{"compound": "YLuN₂", "space_group": "P-6m2", "system": "at 5 GPa", "method": "PBEsol", "average volume per atom [Å^3/atom]": 15.5}
{"compound": "monoclinic LiYO2", "space_group": "P21/c", "system": "+1.2% biaxial strain in the (001) plane", "method": "PBE", "average volume per atom [Å^3/atom]": 13.4, "measured": "unstrained LiYO2 (P21/c): volume = 12.87 Å³/atom (diffraction)"}
{"compound": "WHfO₅", "space_group": "I4mm", "method": "r2SCAN+D3(BJ)", "average volume per atom [Å^3/atom]": 19.1}
{"compound": "Ni₃Fe₂Mn", "space_group": "P4/mmm", "system": "-1% biaxial strain in the (001) plane", "method": "PBE", "average volume per atom [Å^3/atom]": 11.1}
{"compound": "CrSrBaO₃", "space_group": "Imm2", "method": "CHGNet 0.3.0 (machine-learned potential)", "remark": "not the ground state; doubtful: it relaxed to a cell whose proportions differ from the given one's by over 8%", "average volume per atom [Å^3/atom]": 16.7}
{"compound": "ZrCuLiS₃", "space_group": "Cmcm", "system": "+1.5% biaxial strain in the (001) plane", "method": "PET-MAD-S 1.6+D3(BJ) (machine-learned potential)", "average volume per atom [Å^3/atom]": 18.2}
{"compound": "NiTiP₂S₆", "space_group": "C2", "method": "vdW-DF-cx", "average volume per atom [Å^3/atom]": 19.0}
{"compound": "Ti₄CuLiS₈", "space_group": "F-43m", "system": "-2% uniaxial strain along [111]", "method": "r2SCAN", "average volume per atom [Å^3/atom]": 17.9}
{"compound": "Hf₂CS₂", "space_group": "I4/mmm", "method": "rVV10", "average volume per atom [Å^3/atom]": 20.7}
{"compound": "simple cubic Bi", "space_group": "Pm-3m", "method": "PBEsol", "average volume per atom [Å^3/atom]": 33.5, "measured": "Bi (R-3m): volume = 34.99 Å³/atom (4 K, diffraction)"}
{"compound": "AlGaNAs", "space_group": "R3m", "system": "+1.5% biaxial strain in the (0001) plane", "method": "PET-OMAD-S (machine-learned potential)", "average volume per atom [Å^3/atom]": 16.8}
{"compound": "cubic perovskite HfSrO₃", "system": "at 3 GPa", "method": "PET-OMAD-S+D3(BJ) (machine-learned potential)", "average volume per atom [Å^3/atom]": 13.3}
{"compound": "BeGeS3", "space_group": "R3m", "system": "-0.8% biaxial strain in the (0001) plane", "method": "PBE+D3(BJ)", "average volume per atom [Å^3/atom]": 18.3}
{"compound": "stannite-type HgCu₂GeS₄", "system": "+2.25% biaxial strain in the (001) plane", "method": "PBEsol", "average volume per atom [Å^3/atom]": 19.7, "measured": "unstrained HgCu2GeS4 (I-42m): volume = 19.84 Å³/atom (diffraction)"}
{"compound": "Zr2TiO6", "space_group": "Immm", "method": "SevenNet-l3i5 (machine-learned potential)", "average volume per atom [Å^3/atom]": 10.7}
{"compound": "SiC", "space_group": "Cm", "method": "PET-OMat-S (machine-learned potential)", "average volume per atom [Å^3/atom]": 10.7, "measured": "SiC (R3m): volume = 10.35 Å³/atom (diffraction)"}